{"compound": "Hf3C2N", "space_group": "I4/mmm", "method": "DFT (PBEsol)", "remark": "without LO-TO splitting", "top optical phonon [cm-1]": 625}
{"compound": "In4AsSb3", "space_group": "P-4m2", "method": "r2SCAN meta-GGA", "remark": "without LO-TO splitting", "top optical phonon [cm-1]": 197}
{"compound": "AgInI4", "space_group": "I-4", "system": "at 3 GPa", "method": "HSE06 hybrid DFT", "remark": "without LO-TO splitting", "top optical phonon [cm-1]": 190}
{"compound": "β-diarsenic tritelluride", "space_group": "R-3m", "system": "-3% uniaxial strain along [0001]", "method": "CHGNet 0.3.0+D3(BJ) (machine-learned potential)", "remark": "without LO-TO splitting", "top optical phonon [cm-1]": 196, "measured": "unstrained As2Te3 (R-3m): highest zone-centre phonon 198.3 cm⁻¹ (powder, 295 K, Raman scattering)"}
{"compound": "Mg2SrBr6", "space_group": "P-62m", "method": "DFT (PBEsol)", "remark": "without LO-TO splitting", "top optical phonon [cm-1]": 229}
{"compound": "Ca2Sn3Al", "space_group": "Cm", "system": "on the lattice of Ca2Ga3Al", "method": "r2SCAN meta-GGA", "remark": "without LO-TO splitting", "top optical phonon [cm-1]": 348}
{"compound": "KAlSe2", "space_group": "C2", "method": "DFT (PBEsol)", "remark": "without LO-TO splitting", "top optical phonon [cm-1]": 442}
{"compound": "hexagonal InGaO3", "space_group": "P6_3/mmc", "system": "-0.75% uniaxial strain along [11-20]", "method": "r2SCAN+D4", "remark": "without LO-TO splitting", "top optical phonon [cm-1]": 681}
{"compound": "B20 RuGe", "system": "-3% uniaxial strain along [001]", "method": "SOGGA", "remark": "without LO-TO splitting", "top optical phonon [cm-1]": 312}
{"compound": "SnSb2Te4", "space_group": "R-3m", "system": "-1% uniaxial strain along [1-100]", "method": "r2SCAN+rVV10", "remark": "without LO-TO splitting", "top optical phonon [cm-1]": 170, "measured": "unstrained SnSb2Te4 (rhombohedral septuple-layer, R-3m): highest zone-centre phonon 162.4 cm⁻¹ (single crystal, 300 K, Raman)"}
{"compound": "orthorhombic lanthanum indium oxide", "method": "DFT (PBEsol)", "remark": "without LO-TO splitting", "top optical phonon [cm-1]": 589}
{"compound": "TiTa3Zr2N6", "space_group": "R32", "method": "PET-OMat-S (machine-learned potential)", "remark": "without LO-TO splitting", "top optical phonon [cm-1]": 655}